DFT results

When Hf3Co3GeSi2 (P-6) is calculated with GGA-PBEsol, the electronic density of states near the Fermi level (within about 0.2 eV) is 0.667 states/eV per atom, the spin polarization ratio near the Fermi energy is 0.33 % and the max. atomic spin moment m_s is 0.058 μB. When hcp Ag (-1.2% biaxial strain in the (0001) plane) is calculated with GGA-PBEsol, the electronic density of states near the Fermi level (within about 0.2 eV) is 0.291 states/eV per atom and the mean Fermi speed is 13.24 10⁵ m/s. We ran WC on B2 RuTa (Pm3̄m) and found that its electronic density of states near the Fermi level (within about 0.2 eV) is 1.491 states/eV per atom and its mean Fermi speed is 3.488 10⁵ m/s. When Ba2RuTaO6 (Fm-3m) is calculated with WC, the electronic density of states near the Fermi level (within about 0.2 eV) is 0.365 states/eV per atom, the spin polarization ratio near the Fermi energy is -69.77 % and the max. atomic spin moment m_s is 0.626 μB. When niobium sulfide (NbS₂) (P3̄m1) is calculated with PBE+D3(BJ), the electronic density of states near the Fermi level (within about 0.2 eV) is 0.539 states/eV per atom, the mean Fermi speed is 4.854 10⁵ m/s, the direction-averaged ω_p is 4.579 eV, the in-plane Drude plasma frequency is 5.215 eV, the c-axis Drude plasma frequency is 2.918 eV and the orientationally averaged ρλ figure of merit is 12.78 10⁻¹⁶ Ω m². When NaCl-type InAs is calculated with r²SCAN+SOC, the electronic density of states near the Fermi level (within about 0.2 eV) is 0.540 states/eV per atom, the mean Fermi speed is 7.677 10⁵ m/s, the Hill shear modulus is 33.34 GPa, the Hill Young's modulus E_H is 86.72 GPa, the elastic tensor component C11 is 148.7 GPa and the elastic tensor component C12 is 34.38 GPa. As measured, InAs (F-43m) has a shear modulus of 29.5 GPa (isotropic average of measured elastic constants) and a Young's modulus of 74 GPa. We ran GGA-PBE on Ta₃CN₂ (Amm2) (+0.5% biaxial strain in the (010) plane) (remark: doubtful: the average over energy may be far from the value at the Fermi level itself, and can even change the other way) and found that its electronic density of states near the Fermi level (within about 0.2 eV) is 0.220 states/eV per atom. When rhombohedral Sb (R-3m) is calculated with r²SCAN+D3(BJ) (remark: doubtful), the electronic density of states near the Fermi level (within about 0.2 eV) is 0.085 states/eV per atom. When chromium vanadium oxide (CrVO₃) (R3c) (+1% biaxial strain in the (0001) plane) is calculated with r²SCAN, the electronic density of states near the Fermi level (within about 0.2 eV) is 0.355 states/eV per atom, the spin polarization ratio near the Fermi energy is -100 % and the max. atomic spin moment m_s is 2.222 μB. When magnesium lead fluoride (MgPbF₆) (P4/mmm) (at 6 GPa) is calculated with PW91, the electronic density of states near the Fermi level (within about 0.2 eV) is 0.291 states/eV per atom. We ran PBEsol+SOC on barium iron phosphide (BaFe₂P₂) (I4/mmm) and found that its electronic density of states near the Fermi level (within about 0.2 eV) is 0.513 states/eV per atom. We ran GGA-PBE on α-Ti (P63/mmc) and found that its electronic density of states near the Fermi level (within about 0.2 eV) is 1.047 states/eV per atom, its mean Fermi speed is 2.784 10⁵ m/s, its Hill shear modulus is 36.68 GPa, its Hill Young's modulus E_H is 99.50 GPa, its elastic tensor component C11 is 159.5 GPa and its elastic tensor component C12 is 106.8 GPa. In experiments on it, the shear modulus is 44 GPa, the Young's modulus is 120 GPa (polycrystal, 99.4 wt.% purity), the C11 is 162.4 GPa (single crystal, 300 K) and the C12 is 92 GPa (hcp alpha, single crystal, ultrasonic).